DFT results

[hybrid DFT (HSE06)] pyrite-type GeN₂: calculated minimum vertical gap between the valence and conduction bands = 4.38 eV
[r2SCAN+rVV10] rhombohedral SnGe₄Te₄Se (R3m): theoretical density = 6.09 g/cm³, formation energy with respect to competing phases = 33 meV per atom, cohesive energy (E_coh) = 3.36 eV/atom
[Boltzmann equation in r2SCAN] MgHgTe2 (I-42d), temperature: 300: avg. lattice thermal conductivity (LTC) at 300 K with the r2SCAN meta-GGA = 0.804 W/mK, lattice thermal conductivity along the least conductive direction at 300 K (BTE, r2SCAN) = 0.80 W/mK, lattice thermal conductivity anisotropy ratio κ_max/κ_min at 300 K (BTE, r2SCAN) = 1.03, r2SCAN BTE mode-averaged phonon linewidth normalized by frequency at 300 K = 4.44 %, coherence fraction κC/(κP + κC) at 300 K from r2SCAN BTE calculations = 10.28 %
[r2SCAN+U] triclinic Fe₉Ga₂O₁₂ (P1̄) (remark: without LO-TO splitting): highest phonon wavenumber at q = 0 (without LO–TO splitting) = 561 cm-1
[hybrid DFT (HSE06)] orthorhombic ScAsTe (Pnma): calculated minimum vertical gap between the valence and conduction bands = 0.61 eV, calculated band gap in the presence of spin-orbit coupling = 0.46 eV, theoretical density = 6.18 g/cm³, formation energy with respect to competing phases = 37 meV per atom
[DFT (r2SCAN)] orthorhombic AgCd₂GaS₄ (Pmn2₁): phononic thermal conductivity κph parallel to the crystallographic a axis at 300 K from the BTE at the r2SCAN level = 2.05 W/mK, lattice thermal conductivity along the b axis at 300 K (BTE, r2SCAN) = 1.85 W/mK, lattice thermal conductivity κL in the c direction at 300 K from the phonon BTE with the r2SCAN functional = 2.06 W/mK, κ-weighted median phonon MFP (r2SCAN, BTE, 300 K) = 89.7 nm, lattice contribution to the thermal conductivity at 300 K (directional average, single isotope per element, r2SCAN + BTE) = 2.00 W/mK, 4-phonon to total scattering rate ratio for heat-carrying modes (phonon BTE, r2SCAN, 300 K) = 23.4 %
[DFT (r2SCAN)] orthorhombic MgSnO₃ (Pbca): V/N = 13 Å^3/atom
[DFT (r2SCAN)] monoclinic Cu₂HgSiTe₃Se (Cm): theoretical density = 6.38 g/cm³, formation energy with respect to competing phases = 26 meV per atom, cohesive energy (E_coh) = 2.97 eV/atom
[Meep, on r2SCAN] tetragonal TiCuSiAs (P4/nmm): wire-grid polarizer extinction ratio at 365 nm = 37.3 dB, transmittance of the wire-grid polariser at a wavelength of 365 nm = 64 %
[DFT (r2SCAN)] tetragonal Y₄SbSe₃ (I4/mmm): minimum plasma frequency over polarization directions = 5.03 eV, plasma frequency anisotropy ωp,mid/ωp,max along the principal axes = 1, solar absorptivity of a planar surface = 45 %, light transmittance τv of a layer of thickness 10 nm under daylight illumination = 79 %, plasmonic quality factor −ε1/ε2 at 633 nm = 0.28, reflectivity at 633 nm = 27 %
[ensemble Monte Carlo (on r2SCAN's valleys corrected by HSE06, with an input set by hand)] orthorhombic SnSe (Pnma), bands: hse06, direction: fastest, kelvin: 300, field: 100, length: 50, screening: 0.074, height: 0.02 (remark: with an input chosen by hand, with couplings borrowed from higher states): peak electron drift velocity = 0.74 10⁷ cm/s, field required for 90% of maximum electron velocity = 67 kV/cm, electron velocity roll-off from the peak field Ep to 2E_p = 15 %, v_drift (electrons, F = 100 kV/cm) = 0.74 10⁷ cm/s, average electron energy at 100 kV/cm = 0.224 eV, average electron velocity over the first 50 nm at 100 kV/cm = 0.87 10⁷ cm/s
[r2SCAN, with independent particles] rhombohedral LuHfN₂ (R3̄m): extinction coefficient k of the film at 365 nm = 0.58, real part of the film's complex refractive index at 365 nm = 2.12
[DFT (r2SCAN)] In3GaTe4 (I-42m): theoretical density = 5.96 g/cm³, formation energy with respect to competing phases = 101 meV per atom, cohesive energy (E_coh) = 2.76 eV/atom
[r2SCAN's bands fitted to HSE06's (with spin-orbit coupling)] CuPt-ordered Ga₀.₅Al₀.₅As (R3m): HSE06+SOC band gap of the bands used = 1.81 eV
[r2SCAN+DMFT at 600 K with no U on the anions, paramagnetic, from the conductivity under 0.5 eV] hexagonal AlTi₄N₃ (P6₃/mmc), double counting: following, bands: r2scan, kelvin: 600, wavelength: 5000: DMFT plasma energy from the partial conductivity sum rule with a cutoff of 0.5 eV = 3.08 eV
[r2SCANh] orthorhombic CdZn₂S₃ (Cmc2₁): calculated bandgap energy = 2.9 eV
[r2SCAN+rVV10] tetragonal Zn₅In₂Te₈ (I4̄m2), (100)-oriented surface: ionization potential (IP) = 5.4 eV
[DFT (PBEsol)] orthorhombic BaTeS₃ (Pnma), temperature: 300: PBEsol phonon thermal conductivity in the c direction at 300 K from the Boltzmann transport equation = 0.55 W/mK
[HSE06, of the electrons alone, at long wavelengths] In2Ge2O7 (Fd-3m): Δn = 0.000, RI = 2.015
[r2SCANh] orthorhombic PbGa₂O₄ (Ama2): V/N = 15 Å^3/atom [experiment: volume 15.07 Å³/atom (diffraction)]
[phonons at Γ and the response to a field (r2SCAN+rVV10)] monoclinic Ga₂Te₂Se (Cc): DC dielectric constant specified in the AMSET settings = 11.9, effective PO phonon energy ħω_PO = 20 meV
[r2SCAN+U] orthorhombic CsCoO₂ (Cmce): max. atomic moment = 2.70 μB, μ_0M_s = 0.00 T, FM stabilisation energy against the most favourable competing order = -208 meV per magnetic atom [experiment: ordered moment 2.628 μB (for Co, 300 K, neutron powder diffraction)]
[r2SCAN+DMFT at 600 K with a fixed double counting] trigonal HfMn₃ (P3m1): light transmittance τv (metal film, thickness 10 nm, DMFT) = 18 %, paramagnetic gap from the DMFT optics calculation = 0.0 eV, ∫σ_DMFT(ω)dω/∫σ_band(ω)dω for ħω below 0.5 eV = 85 %, DMFT absorption coefficient at 5000 nm = 26.8 per μm, R(5000 nm) from DMFT = 83 %, solar-weighted absorptance of a smooth, flat surface from dynamical mean-field theory = 35.3 %
[hybrid DFT (HSE06)] trigonal CaSiTeO₆ (P312) (remark: or more): min[E_CB2(k) − E_CB1(k)] for k near the CBM (HSE06) = 3 eV